First-principles data

Calculations on Re₃S₄Se₄Ti [P3m1, no. 156] with HSE06+D3(BJ) yield a calculated band gap of 0.0 eV.
Calculations on ordered Sn₀.₂₅Ge₀.₇₅Se₀.₇₅Te₀.₂₅ [Amm2, no. 38] (biaxially strained by -1% in the (100) plane) with SevenNet-l3i5 (machine-learned potential) yield an energy relative to the unstrained cell of 1.004 meV/atom and a mean in-plane stress, positive in tension of -0.628 GPa.
Calculations on V3Ni4 [I4/mmm] with MACE-MPA-0 (machine-learned potential) yield a lowest optical phonon at the zone centre (negative if imaginary) of 100.3 cm⁻¹.
Calculations on orthorhombic Se₂Si (+3% (001) biaxial strain, out-of-plane dimension fixed) with r²SCAN+D3(BJ) yield an energy relative to the unstrained cell of 3.039 meV/atom and a mean in-plane stress, positive in tension of 0.563 GPa.
With DFT-PBEsol, we obtain for cubic perovskite KNbO₃ (under 16 GPa pressure) a calculated band gap of 1.7 eV.
Calculations on BiIn₂LiSe₂ [I4̄m2, no. 119] with DFT-r2SCAN yield an elastic constant C33 of 35.47 GPa, an elastic constant C44 of 20.04 GPa, a Poisson's ratio (Hill average) of 0.303, a longitudinal speed of sound in a polycrystal of 3.114 km/s, a transverse speed of sound in a polycrystal of 1.656 km/s and an elastic Debye temperature of 177.2 K.
With DFT (LDA), we obtain for C₁₄H₂₄Ge₂ [C2/m, no. 12] a calculated smallest direct gap of 4.490 eV.
Calculations on Cu₄La₄O₄SSe₃ [P4mm, no. 99] (+1.6% strain applied along the [110] axis) with DFT-r2SCAN yield a mean electron mass of 0.55 m_e.
With LAK, we obtain for CNTiZr [R3m, no. 160] (-2.4% strain applied along the [11̄00] axis) a volume of 11 Å³/atom.
Calculations on Li₃Nb₂S₁₁ [C2/c, no. 15] with DFT-r2SCAN yield a hole mass (harmonic mean over directions) of 1.414 m_e.
With DFT-PBEsol, we obtain for Cd₂HgMg₃Se₆ [P3m1, no. 156] a calculated band gap of 0.6 eV.
With DFT-r2SCAN, we obtain for MnRuSi₂ [P2₁, no. 4] a volume of 13 Å³/atom.
With DFT-PBEsol, we obtain for NbO₅Ta [Pm, no. 6] (+2.4% (001) biaxial strain, out-of-plane dimension fixed) (remark: doubtful) a hole mass (harmonic mean over directions) of 2.232 m_e.
Calculations on In₂Ir [Fddd, no. 70] (biaxially strained by -1.5% in the (001) plane) with r²SCAN+SOC yield a density of states within about 0.4 eV of the Fermi level of 0.516 states/eV per atom.
With PBEsol+DMFT, we obtain for FeGa₅Os₄ [P4/mmm, no. 123] (biaxially strained by -0.8% in the (110) plane) a largest lasting moment of a d shell in the paramagnet of 0.869 μB, a largest instantaneous moment of a d shell of 1.908 μB and a mass enhancement of the quasiparticles of 1.374.
With PET-OMat-S (machine-learned potential), we obtain for FeRh2Ga3 [P4/mmm] (remark: without LO-TO splitting) a top optical phonon of 252 cm-1.
Calculations on GeHgSe [P2₁/m, no. 11] with MGGAC yield a calculated band gap of 0.0 eV.
With DFT-HSE06, we obtain for ordered Cd₀.₃₇₅Hg₀.₁₂₅Zn₀.₅Se [R3m, no. 160] (under 3 GPa pressure) a calculated band gap of 1.2 eV.
With MACE-MPA-0 (machine-learned potential), we obtain for AlBGaP₃ [Imm2, no. 44] an elastic Debye temperature of 468.4 K.
Calculations on HgTe [P6₃/mmc, no. 194] (under 4 GPa pressure) with DFT-PBEsol yield a mean Fermi velocity of 4.054 10⁵ m/s.
With DFT-r2SCAN, we obtain for LaMn₃O₄ [Pm3̄n, no. 223] an energy of formation of -2.2 eV/atom.
In experiments on unstrained Lu2O7Si2 (C2/m), the optical gap is 7.15 eV (10 K, exciton peak in synchrotron VUV luminescence excitation). With DFT-HSE06, we obtain for Lu₂O₇Si₂ [C2/m, no. 12] (applied [001]–[010] shear of +1.12%) a calculated band gap of 6.5 eV.
Calculations on In4Ga2P5As [P3m1] (+1.5% uniaxial strain along [1-100]) with r²SCANh yield a calculated band gap of 0.9 eV.
Calculations on ordered Sr₀.₅Ca₁.₅IrAgN [Pmna, no. 53] with PET-MAD-S 1.6 (machine-learned potential) yield an energy of formation of -0.6 eV/atom.